Within PBE, La2PbTiO6 (space group I4/m) is found to have a volume of 14.9 Å³/atom.
Experimentally, AlN (P63mc) has a volume of 10.43 Å³/atom (diffraction). B1 aluminum nitride was studied in PBEsol, where its volume equals 8.3 Å³/atom.
1T-HfSe2 (space group P-3m1) was studied in LDA, where its volume equals 23.3 Å³/atom.
Within MACE-MPA-0 (machine-learned potential), HfO6Sn2Zr (space group P4/mmm) is found to have a volume of 14.5 Å³/atom.
In experiments on unstrained FePS3 (C2/m), the volume is 19.73 Å³/atom (diffraction). Within LDA, iron phosphorus trisulfide (space group C2/m) ((001) in-plane biaxial strain of -1.2%) (remark: not the ground state) is found to have a volume of 15.6 Å³/atom.
Ga2SeTe2 (space group R3m) was studied in rev-vdW-DF2, where its volume equals 25.4 Å³/atom.
In the lab, unstrained Mg3P2 (Pn-3m) shows a volume of 20.75 Å³/atom (diffraction). Within PBE, magnesium phosphide (space group P-3m1) ((0001) in-plane biaxial strain of +0.5%) is found to have a volume of 20.3 Å³/atom.
C4Ge4Si7Sn (space group P3m1) ((0001) in-plane biaxial strain of +0.8%) was studied in PET-OMat-S (machine-learned potential), where its volume equals 16.6 Å³/atom.
Experiment gives unstrained HgS (F-43m) a volume of 25.05 Å³/atom (diffraction). mercury sulfide (space group P6_3mc) ((10-10) in-plane biaxial strain of -1%) was studied in PBEsol, where its volume equals 25.3 Å³/atom.
AsNb4P5Ta2 (space group Imm2) (+1% [001] uniaxial strain) was studied in PET-MAD-S 1.6+D3(BJ) (machine-learned potential), where its volume equals 16.0 Å³/atom.
Within revPBE, Rb4PtPdC4 (space group P-3m1) is found to have a volume of 28.3 Å³/atom.
COV2 (space group R-3m) (1.5 GPa) was studied in PBEsol, where its volume equals 9.0 Å³/atom.
Within PBE+D3(BJ), Bi2Sb2SeTe5 (space group Cm) is found to have a volume of 30.9 Å³/atom.
Within PBEsol, CsLuO6Ti2 (space group Amm2) is found to have a volume of 12.5 Å³/atom.
Cl6InLiTl2 (space group P-3m1) (6 GPa) was studied in LDA, where its volume equals 20.5 Å³/atom.
Within PBE, cobalt(II) telluride (space group P6_3/mmc) ((0001) in-plane biaxial strain of -0.75%) is found to have a volume of 17.4 Å³/atom.
Mo4S5Se3 (space group P3m1) was studied in GFN1-xTB (tight binding) (remark: doubtful: it relaxed to a cell whose proportions differ from the given one's by over 8%), where its volume equals 18.8 Å³/atom.
Within PBEsol, GeNiTi (space group Pnma) ((010) in-plane biaxial strain of +2.4%) is found to have a volume of 13.8 Å³/atom.
HfN4Ti3 (space group P4/mmm) ((100) in-plane biaxial strain of -1.5%) was studied in GFN1-xTB (tight binding), where its volume equals 9.3 Å³/atom.
AlN6Sc2Y3 (space group P3m1) was studied in PET-OMat-S (machine-learned potential), where its volume equals 12.6 Å³/atom.
CoO6Sr2Te (space group P2_1/c) was studied in PBE+U, where its volume equals 13.0 Å³/atom.
KNi2O4Rb2 (space group Cmcm) was studied in PBE+U, where its volume equals 18.2 Å³/atom.
Co3NiSi8 (space group C2/m) was studied in GFN1-xTB (tight binding), where its volume equals 13.9 Å³/atom.
GdN2Y (space group P-6m2) (5 GPa) was studied in PBEsol, where its volume equals 16.5 Å³/atom.
As measured, unstrained BiFeO3 (R3c) has a volume of 12.48 Å³/atom (diffraction). Within PET-OMat-S (machine-learned potential), rhombohedral bismuth ferrite ((10-10) in-plane biaxial strain of -3%) (remark: not the ground state) is found to have a volume of 12.5 Å³/atom.
Within MACE-MPA-0 (machine-learned potential), CdO7Zn6 (space group Imm2) ((010) in-plane biaxial strain of +1.6%) is found to have a volume of 13.2 Å³/atom.
Within PET-OMat-S (machine-learned potential), Ni3Ag3Sn2 (space group Pm) (+0.8% uniaxial strain along [100]) is found to have a volume of 16.3 Å³/atom.
AuCuSn8 (space group C222) (+1% [100] uniaxial strain) was studied in optB88-vdW, where its volume equals 27.3 Å³/atom.
Within GFN1-xTB (tight binding), Mo4SSe7 (space group Pm) ((001) in-plane biaxial strain of +3%) (remark: doubtful: it relaxed to a cell whose proportions differ from the given one's by over 8%) is found to have a volume of 21.0 Å³/atom.
Within PBE, Fe3Li8Pt3Si2 (space group R32) is found to have a volume of 13.9 Å³/atom.
Experimentally, TiCu (P4/mmm) has a volume of 14.08 Å³/atom (diffraction). Within PBE, B2 TiCu (space group Pm-3m) (started as CsCl type) is found to have a volume of 14.7 Å³/atom.
Within MACE-MPA-0 (machine-learned potential), Co3Ir3MoTi (space group P-4m2) is found to have a volume of 13.3 Å³/atom.